Simulation summary

DFT-PBEsol run on MoMn (Cmmm, No. 65) (remark: doubtful: it includes the strain energy of another functional's geometry) finished: ΔEf = 0.14 eV per atom
DFT-PBEsol run on NiSb2 (Pnnm) finished: volume per atom = 20.6 A^3/atom [lab value: volume = 20.95 Å³/atom (diffraction)]
DFT-PBE run on gamma TiAl finished: N(E) within ~0.4 eV of EF = 0.869 states/eV per atom
RPBE run on WMoO6 (P4cc, No. 103), W-site vanadium, 1 out of 4 (remark: doubtful: the moment doesn't fit the electron count, so bands are partly filled on this k-mesh) finished: computed energy gap between occupied and unoccupied states = 0.000 eV
SevenNet-l3i5 (machine-learned potential) run on BaSr4 (R-3m, No. 166), neutral vacancy on the Sr sublattice (V_{Sr}) (next to 3 Ba and 9 Sr), 35-atom cell, Sr-rich growth conditions finished: E_f = 0.17 eV
DFT-r2SCAN run on Ca4InBi (P4mm, No. 99) finished: volume per atom = 34.0 A^3/atom
DFT-r2SCAN run on In5AlN6 (P31m, No. 157) finished: volume per atom = 14.6 A^3/atom
MACE-MPA-0 (machine-learned potential) run on TiNb2CN2 (I4mm, No. 107) finished: ΔEf = -1.10 eV per atom
DFT-PBE run on Zr3N4 (I41/amd, No. 141), neutral interstitial Cu atom (Cu_{i}), supercell size: 28 atoms finished: computed maximum gap around the Fermi energy = 0.560 eV, computed energy gap between occupied and unoccupied states = 0.000 eV [lab value: undoped Zr3N4 (phase not stated): band gap = 2.2 eV (approximate value)]
DFT-PBEsol run on MoSe2, Se-site As (As_{Se}) in a sheet, 1 out of 24 (remark: doubtful) finished: work function Φ = 5.45 eV
r²SCAN+rVV10 run on SnO2 (P3221, No. 154) finished: computed lowest direct band-gap energy E_dir = 2.174 eV [lab value: SnO2 (P42/mnm): band gap = 3.7 eV (n-type)]
DFT-PBE run on YScInN3 (I4mm), (110) surface, 9.4 Å film finished: computed lowest direct band-gap energy E_dir = 0.894 eV
PBE+D3(BJ) run on NbWS2Se2 (Cm), sheet, 2 layers finished: cleavage energy = 0.64 J/m^2
PET-OMat-S (machine-learned potential) run on Ga4AlAs2Sb3 (R3m), neutral Sb vacancy (next to 1 Al and 3 Ga), 30-atom cell, from the pure elements finished: E_f = 2.57 eV
DFT-PBEsol run on Lu2Pd2Pb (P4/mbm, No. 127) finished: volume per atom = 20.8 A^3/atom [lab value: volume = 21.07 Å³/atom (diffraction)]
DFT-PBE run on Mg2CdO3 (P-3m1, No. 164), O-site P (P_{O}) (next to 3 Cd and 3 Mg), 1 out of 12 finished: unit-cell edge length a = 3.160 Å, c = 8.093 Å, mean dopant-site bond length (CN = 6) = 2.456 Å, change in average atomic volume = 6.697 %